Simulation summary

[MACE-MPA-0 (machine-learned potential)] KMnO2 (space group P2/c): maximum phonon frequency at Γ (simulation cell) = 530.1 cm^-1
[DFT-PBEsol] ordered Al2S2Te0.5Se0.5 (space group Imm2) (remark: without LO-TO splitting): maximum zone-center phonon frequency (no LO-TO splitting) = 488 cm^-1
[PET-MAD-S 1.6 (machine-learned potential)] ordered Hg0.5Zn0.5Se0.75Te0.25 (space group C2): heat of formation = -0.51 eV per atom
[DFT-PBEsol] ordered CsLi2As0.5Sb0.5 (space group Pmm2) (remark: doubtful): static relative permittivity = 12.3
[DFT-PBEsol] FeNSr (space group P4/nmm): density of states within about 0.2 eV of the Fermi energy = 0.310 states/eV per atom, spin polarization ratio near the Fermi energy = -8.96 %, modulus of rigidity (Hill average) = 26.10 GPa, E_Hill = 70.39 GPa, single-crystal elastic constant C11 = 124.5 GPa, single-crystal elastic constant C12 = 67.98 GPa
[DFT (LDA)] As2HgSn (space group I-42d): V/N = 27.3 Å3/atom
[DFT (r2SCAN)] LiGaSSe (space group I212121): computed Eg^dir = 3.149 eV
[DFT-PBEsol] delafossite LaCuO2 (space group R-3m), -2.4% biaxial strain in the (0001) plane: V/N = 17.2 Å3/atom [experimental value: unstrained LaCuO2 (R-3m): volume = 18.10 Å³/atom (diffraction)]
[hybrid DFT (HSE06)] Ni2TiWZn2 (space group P-3m1): heat of formation = -0.08 eV per atom
[DFT-PBEsol] BeSeTeZn (space group R3m), +1.5% axial strain in the [1-100] direction: V/N = 22.3 Å3/atom
[r2SCAN+rVV10] LuAuO2 (space group P63/mmc): average electron effective mass = 0.61 m₀
[DFT (r2SCAN)] GaInSSe (space group R3m) (remark: without LO-TO splitting): maximum zone-center phonon frequency (no LO-TO splitting) = 232 cm^-1
[DFT (r2SCAN)] InPd (space group P6_3/mmc): cell length a = 4.075 Å, unit-cell parameter c = 5.630 Å, D_calc = 9.075 g/cc, mean nearest-neighbour distance = 2.742 Å
[LC-ωPBE] AsGa4In2NP4 (space group P1): V/N = 19.6 Å3/atom
[AM05] RhRuScZr (space group F-43m) (remark: doubtful): mean Fermi speed = 4.058 10⁵ m/s
[HISS] Li2NaRh3Sn3Zr3 (space group Imm2): B0 = 139 GPa
[vdW-DF-C09] RhPt3 (space group Pmmm) (remark: doubtful): mean Fermi speed = 3.112 10⁵ m/s
[MACE-MPA-0 (machine-learned potential)] AlKO4Si (space group I-4): B0 = 54 GPa [experimental value: AlKO4Si (P63): bulk modulus = 58.6 GPa (powder, synchrotron X-ray diffraction to 6.1 GPa at room temperature)]
[DFT-PBEsol] Br6SrTh (space group R-3), +2% biaxial strain in (0001), no Poisson relaxation: total energy per atom referenced to zero strain = 1.664 meV/atom, average in-plane normal stress (+ tensile, − compressive) = 0.321 GPa
[rVV10] vanadium(V) fluoride (VF5) (space group Cc), under 1 GPa (remark: doubtful: two programs disagree under rVV10): V/N = 13.3 Å3/atom [experimental value: VF5 (Pnma) at ambient pressure: volume = 14.16 Å³/atom (diffraction)]
[SevenNet-l3i5 (machine-learned potential)] Li2MgSe4Sn (space group I-4): wavenumber of the lowest-lying optical phonon at the Brillouin zone centre (negative if imaginary) = 68.16 cm^-1
[B3PW91] As3Ga6P2Sb (space group P-4m2), (001)-plane biaxial strain: +3%: computed band gap = 1.29 eV
[DFT-PBEsol] GaNaO4V (space group I-4): B0 = 42 GPa
[r2SCAN+rVV10] FrHNi (space group Cmcm): density of states within about 0.2 eV of the Fermi energy = 0.369 states/eV per atom
[DFT-PBEsol] H3LiMg (space group R3c), sheared by +1.5% between the [11-20] and [1-100] axes (remark: without LO-TO splitting): maximum zone-center phonon frequency (no LO-TO splitting) = 1374 cm^-1
[hybrid DFT (HSE06)] In2AlP2As (space group P3m1): computed band gap = 1.82 eV
[DFT-PBEsol] lead disulfide (PbS2) (space group I4/mcm): heat of formation = -0.35 eV per atom
[hybrid DFT (HSE06)] Cs2K3RbS2Se3Te (space group P1): Cs–neighbour distance averaged over the 12 closest atoms = 4.086 Å
[DFT-PBEsol] ordered Mg0.4Hg0.2Zn0.4Se (space group R3m): B0 = 54 GPa
[SCAN0] Ge2O8SiZr (space group Immm), under 5 GPa: computed Eg^dir = 5.889 eV
[PET-OMAD-S (machine-learned potential)] La4N2Te3 (space group C2/c): modulus of rigidity (Hill average) = 19.71 GPa, E_Hill = 51.54 GPa, ν_VRH = 0.307, longitudinal sound velocity vl (polycrystalline) = 3.349 km/s, transverse sound velocity vt of the polycrystalline aggregate = 1.766 km/s, Debye temperature derived from elastic moduli = 193.1 K
[DFT (r2SCAN)] AuBa2In3 (space group Cm): electron-phonon coupling strength λ = 0.798, electronic mean free path at T = 300 K = 2.557 nm